vdW-DF-cx predicts that Ni (Fm-3m) has a single-crystal elastic constant C12 of 179.2 GPa, a single-crystal elastic constant C44 of 141.9 GPa and a maximum site-projected spin moment of 0.613 μB. As measured, it has a C12 of 153 GPa (fcc, 300 K), a C44 of 118.5 GPa (single crystal, magnetically saturated) and an ordered moment of 0.62 μB (for Ni, neutron scattering).